Calculated properties

perovskite magnesium metagermanate [#62] was studied in r2SCAN meta-GGA, where its cell volume per atom equals 9.2 Å3/atom. Experiment gives MgGeO3 (C2/c) a volume of 10.88 Å³/atom (293 K, diffraction).
Ba2Sr3B3O9Cl [#62] was studied in r2SCAN meta-GGA, where its cell volume per atom equals 15.6 Å3/atom.
Within r2SCAN meta-GGA, manganese iron nickel boride (Mn2Fe3NiB3) [#69] is found to have a cell volume per atom of 9.2 Å3/atom.
Within r2SCAN meta-GGA, alpha-tungsten silicide is found to have a cell volume per atom of 13.4 Å3/atom. In experiments on it, the volume is 13.48 Å³/atom (diffraction).
strontium iron antimonide (SrFe6Sb) [#2] was studied in r2SCAN meta-GGA, where its cell volume per atom equals 17.8 Å3/atom.
Within r2SCAN+rVV10, lanthanum chromium arsenide (LaCr3As3) [#11] is found to have a cell volume per atom of 19.3 Å3/atom.
manganese iron silicide (MnFeSi4) [#123] was studied in r2SCAN meta-GGA, where its cell volume per atom equals 12.5 Å3/atom.
Within DFT (PBEsol), Hf25Zr6FeC32 [Pm-3m] is found to have a cell volume per atom of 12.2 Å3/atom.
Al2Te2S [P21/c] was studied in r2SCAN+rVV10, where its cell volume per atom equals 30.3 Å3/atom.
Zn4AsTeSeI [#82] was studied in SCAN, where its cell volume per atom equals 26.0 Å3/atom.
intermetallic Co3In [#129] was studied in r2SCAN meta-GGA, where its cell volume per atom equals 14.8 Å3/atom.
mercury thorium selenide (Hg4ThSe7) [#5] was studied in r2SCAN+rVV10, where its cell volume per atom equals 29.7 Å3/atom.
intermetallic Nb15Al3Sn2 [#155] was studied in r2SCAN meta-GGA, where its cell volume per atom equals 17.9 Å3/atom.
Within r2SCAN meta-GGA, ZnTa2N4 [P-3m1] is found to have a cell volume per atom of 13.3 Å3/atom.
Ga2Sb2S [#166] was studied in rev-vdW-DF2, where its cell volume per atom equals 30.7 Å3/atom.
Within r2SCAN meta-GGA, lanthanum yttrium oxide (La3YO6) [#164] (nonmagnetic calculation) is found to have a cell volume per atom of 15.8 Å3/atom.